{"compound": "beta-MgMoO₄", "space_group": "#12", "system": "Si dopant on an O site (site 2 of 5), site fraction 1/32", "method": "DFT (PBEsol)", "net spin magnetisation per cell [μB]": 2}
{"compound": "monoclinic Sr₂YScAu₄Zn₄", "space_group": "#12", "method": "DFT (PBEsol)", "formation energy from the elements [eV per atom]": -0.61}
{"compound": "monoclinic RhAgTe₄ (100) surface", "space_group": "#10", "system": "10.2 Å slab", "method": "r2SCAN meta-GGA", "WF [eV]": 5.28}
{"compound": "monoclinic Ge₃S₂I₂", "space_group": "#12", "system": "two-dimensional (2D) nanosheet, layer count 1", "method": "r2SCAN+rVV10", "formation energy from the elements [eV per atom]": -0.30}
{"compound": "triclinic Pb₂CdS₂Se", "space_group": "#1", "method": "MACE-MPA-0 (machine-learned potential)", "incompressibility [GPa]": 23}
{"compound": "tetragonal SrCuSi₃", "space_group": "#107", "system": "In dopant on a Si site (5-fold site), site fraction 1/27", "method": "HSE06 hybrid DFT", "ΔE_sub [eV]": 0.35}
{"compound": "monoclinic CuAgSb₂", "space_group": "#6", "method": "HSE06 hybrid DFT", "density of electronic states g(E) within roughly 0.4 eV on either side of the Fermi level [states/eV per atom]": 0.342}
{"compound": "cubic Pd₆BBi₂", "space_group": "#225", "method": "OFR2", "remark": "doubtful", "density of electronic states g(E) within roughly 0.2 eV on either side of the Fermi level [states/eV per atom]": 0.492}
{"compound": "hexagonal ZrSeTe", "space_group": "#186", "system": "two-dimensional (2D) nanosheet, 2 monolayers", "method": "r2SCAN+D3(BJ)", "nearest-neighbor distance averaged over all atoms [Å]": 2.761, "thickness d from the bottommost to the topmost atom [Å]": 9.941, "avg. interlayer spacing [Å]": 6.622}
{"compound": "tetragonal Ti₄MoCo₃", "space_group": "#123", "system": "Sc dopant on a Ti site (next to 4 Co, 4 Mo and 6 Ti), site fraction 1/16", "method": "r2SCAN+rVV10", "ΔE_sub [eV]": 0.69}
{"compound": "tetragonal La₂Pt₂In (100) surface", "space_group": "#127", "system": "3.9 Å slab", "method": "PET-MAD-S 1.6 (machine-learned potential)", "surface energy γ [J/m2]": 1.15}
{"compound": "Y2ScAg3S6", "space_group": "P31m", "method": "WC", "remark": "doubtful: it includes the strain energy of another functional's geometry", "formation energy from the elements [eV per atom]": -1.32}
{"compound": "Ti₂GaC MAX phase", "space_group": "#194", "system": "Hf dopant on a Ti site, site fraction 1/16", "method": "r2SCAN+SOC", "density of electronic states g(E) within roughly 0.4 eV on either side of the Fermi level [states/eV per atom]": 0.352}
{"compound": "monoclinic HfTiN₂Se", "space_group": "#12", "method": "r2SCAN+SOC", "remark": "doubtful: it includes the strain energy of another functional's geometry", "formation energy from the elements [eV per atom]": -1.67}
{"compound": "monoclinic InGaAlP₃", "space_group": "#6", "system": "Sb dopant on a Ga site (site 1 of 2), site fraction 1/4", "method": "LAK", "remark": "doubtful: it includes the strain energy of another functional's geometry", "ΔE_sub [eV]": 3.01}
{"compound": "rhombohedral SrMg₉Y₂", "space_group": "#166", "system": "neutral Sr monovacancy, 48 atoms per supercell", "method": "r2SCAN meta-GGA", "average displacement of first-nearest-neighbor atoms away from the defect site [Å]": -0.023, "maximum displacement of a host atom from its unrelaxed position [Å]": 0.192}
{"compound": "SrCa2N2", "space_group": "P-3m1", "system": "(11-20) surface, 5.9 Å film", "method": "HSE06 hybrid DFT", "conduction band minimum below the vacuum level [eV]": 2.11}
{"compound": "hexagonal WSi₂", "space_group": "#180", "method": "DFT (PBEsol)", "volume per atom [Å³ per atom]": 13.4, "measured": "WSi2 (I4/mmm): volume 13.48 Å³/atom (diffraction)"}
{"compound": "LaTaN2O", "space_group": "Pbcm", "system": "neutral La vacancy, 40-atom cell", "method": "r2SCAN meta-GGA", "average displacement of first-nearest-neighbor atoms away from the defect site [Å]": 0.210, "maximum displacement of a host atom from its unrelaxed position [Å]": 0.355}
{"compound": "tetragonal MgY₂Cu₂", "space_group": "#127", "method": "HISS+SOC", "remark": "doubtful", "density of electronic states g(E) within roughly 0.2 eV on either side of the Fermi level [states/eV per atom]": 0.796}
{"compound": "monoclinic KBPO₄F", "space_group": "#9", "system": "neutral P monovacancy, 48-atom supercell, referenced to the pure elements", "method": "DFT (PBEsol)", "E_form [eV]": 11.44}
{"compound": "tetragonal U₂BiN₂", "space_group": "#139", "method": "PBEsol+SOC", "theoretical band gap [eV]": 0.00}
{"compound": "Ruddlesden-Popper Sr₃Fe₂O₆", "space_group": "#139", "system": "Mn dopant on a Fe site, site fraction 1/8", "method": "r2SCAN meta-GGA", "remark": "not the ground state", "density of electronic states g(E) within roughly 0.4 eV on either side of the Fermi level [states/eV per atom]": 0.120, "spin polarization near the Fermi level [%]": -60.80, "net spin magnetisation per cell [μB]": 38.24, "highest spin moment of any atom [μB]": 3.830}
{"compound": "h-TiAl₂", "system": "Ag dopant on a Ti site, 5.56% Ag-doped", "method": "DFT (PBEsol)", "density of electronic states g(E) within roughly 0.4 eV on either side of the Fermi level [states/eV per atom]": 0.488}
{"compound": "tetragonal La₂AsSe", "space_group": "#141", "method": "MS1", "density of electronic states g(E) within roughly 0.2 eV on either side of the Fermi level [states/eV per atom]": 0.388}
{"compound": "orthorhombic Sc₂Zn", "space_group": "#62", "method": "HSE06 hybrid DFT", "density of electronic states g(E) within roughly 0.4 eV on either side of the Fermi level [states/eV per atom]": 0.401}
{"compound": "hexagonal BaGeAs (11-20) surface", "space_group": "#187", "system": "13.7 Å slab", "method": "HSE06 hybrid DFT", "WF [eV]": 3.29}
{"compound": "trigonal InAl₂P₂Sb", "space_group": "#156", "system": "Si dopant on a P site (next to 3 Al and 1 In), 25% Si-doped", "method": "M06-SX", "density of electronic states g(E) within roughly 0.4 eV on either side of the Fermi level [states/eV per atom]": 0.120}
{"compound": "kesterite Cu₂ZnGeS₄", "space_group": "#82", "system": "Pb dopant on a Zn site, site fraction 1/5", "method": "DFT (PBEsol)", "ΔE_sub [eV]": 1.84}
{"compound": "orthorhombic Ca₂CdSb₂ (100) surface", "space_group": "#36", "system": "9.2 Å slab", "method": "DFT-LDA", "conduction band minimum below the vacuum level [eV]": 3.63}
{"compound": "orthorhombic CsVSe₃", "space_group": "#20", "system": "neutral vanadium self-interstitial, 40 atoms per supercell", "method": "r2SCAN meta-GGA", "remark": "doubtful: the moment doesn't fit the electron count, so bands are partly filled on this k-mesh", "net spin magnetisation per cell [μB]": 3.42, "highest spin moment of any atom [μB]": 1.458}
{"compound": "tetragonal La₂Rh₄AgSb₃", "space_group": "#115", "system": "neutral La-on-Rh antisite (site 2 of 3), 30-atom supercell, referenced to the pure elements", "method": "DFT (PBEsol)", "E_form [eV]": 1.73}